With hybrid DFT (HSE06), we obtain for CsBiHf2S6 [Pnma] a computed least direct gap of 1.94 eV.

With DFT (r2SCAN), we obtain for orthorhombic FeNi3 [Cmmm] a volume of 10.9 Å³/atom. Measurements on FeNi3 (Pm-3m) find a volume of 11.14 Å³/atom (diffraction).

Calculations on a (100)-oriented β-Ta surface [P42/mnm] with DFT (r2SCAN) yield a surface energy of 2.85 J/m2. Measurements on Ta (Im-3m) find a mean surface energy of 2.5 J/m² (at the melting point).

With DFT (r2SCAN), we obtain for monoclinic BaCu2GeSe2S2 [C2] a density of 4.72 g/cm³, an energy above competing phases of 50 meV/atom and a cohesive energy of 3.95 eV/atom.